Computed values

compound; space group; case; method; remark; mean atomic volume [Å^3/atom]; experimental value
Mg7S2Se3Te2; R3m, No. 160; +1% (0001) biaxial strain; MACE-MPA-0 (machine-learned potential); -; 28.3; -
MoNbTi2Si4; Pmm2, No. 25; -; PET-OMat-S (machine-learned potential); -; 15.3; -
In2BaO4; I41/amd, No. 141; -; HISS+SOC; -; 15.7; In2BaO4 (P21/c): volume 14.68 Å³/atom (diffraction)
Si3Ge7; R3m, No. 160; +1% (0001) biaxial strain; GGA-PBEsol; -; 22.2; -
W2RuAl; Cmmm; -; r²SCAN; -; 14.9; -
BaIr2Cu; Cm; -; HISS; -; 22.4; -
CdI2-type silicon disulfide; P-3m1, No. 164; +3% (0001) biaxial strain; HSE06+D3; -; 19.2; unstrained SiS2 (I-42d): volume 21.34 Å³/atom (diffraction)
AgBr; P42/mnm; -; GGA-PBEsol; -; 30.4; AgBr (Fm-3m): volume 24.07 Å³/atom (diffraction)
MnTa2; P21/m, No. 11; -; GGA-PBEsol; -; 15.3; -
AlTlZnSe3Te; P1, No. 1; -1% (001) biaxial strain; B3LYP; -; 29.5; -
Zr4PdAg; P4/mmm; -; PET-OMat-S (machine-learned potential); -; 20.9; -
CaRuN; P42/mmc; -; LDA; -; 14.9; -
SnCo2Sc; Fm-3m, No. 225; -; HSE06; doubtful; 16.3; volume 14.81 Å³/atom (diffraction)
PbSi3CGe3; Amm2, No. 38; +2.25% (010) biaxial strain; HSE12s; -; 19.5; -
Cd3Zn3Se2Te4; P3m1, No. 156; -; AM05+U; -; 29.2; -
LaIBr2; Cmc21, No. 36; -; rVV10; -; 34.7; -